Task: estimate the DFT-LDA result for AlInN₂ [P3m1].
Answer: computed bandgap energy 1.02 eV
In the lab, Al0.5In0.5N (alloy, wurtzite, P63mc) shows an optical gap of 2.56 eV (film, sputtered on sapphire, degenerate n-type 10^20-10^21 cm-3, Burstein-Moss shifted).

Task: estimate the HSE06+D3(BJ) result for AgNaS [Pnma] (at a pressure of 8 GPa).
Answer: computed bandgap energy 1.29 eV

Q: What does B3LYP give for NiWO4 [P2/c] (+3% uniaxial strain along [100]) (remark: not the ground state)?
A: The computed bandgap energy is 3.57 eV.
Experimentally, unstrained NiWO4 (wolframite, P2/c) has a band gap of 2.97 eV.

Task: estimate the SCAN result for SnTiPb₂O₆ [Pmm2] (at a pressure of 8 GPa).
Answer: computed bandgap energy 2.90 eV

Q: What does DFT (PBE) give for MgGe₂ZnO₄ [P3m1]?
A: The computed bandgap energy is 0.76 eV.

Q: What does DFT (PBEsol) give for InAg₄ [P6̄m2] (biaxially strained by +3.6% in the (0001) plane)?
A: The computed bandgap energy is 0.00 eV.

Task: estimate the DFT (PBE) result for GaAlO3 [P21] (+1.5% uniaxial strain along [100]).
Answer: computed bandgap energy 3.11 eV
As measured, GaAlO3 (alloy, R-3c) has a band gap of 6.45 eV (film, XPS energy-loss onset).

Q: What does HSE06@PBE give for AlInO₃ [P6₃/mmc] (biaxially strained by +2% in the (101̄0) plane)?
A: The computed bandgap energy is 3.58 eV.

Q: What does GW (G₀W₀@LDA) give for MgZnO2 [P3m1] (+2% biaxial strain in the (0001) plane)?
A: The computed bandgap energy is 3.66 eV.
As measured, Mg0.5Zn0.5O (alloy) has a band gap of 4.5 eV (film).

Task: estimate the SCAN result for InGa [Pm-3m].
Answer: computed bandgap energy 0.00 eV

Q: What does revPBE give for Zn₃O₄ [Fd3̄m]?
A: The computed bandgap energy is 0.00 eV.

Task: estimate the DFT (r2SCAN) result for Hf₂ZnSrO₆ [P4/mmm].
Answer: computed bandgap energy 0.83 eV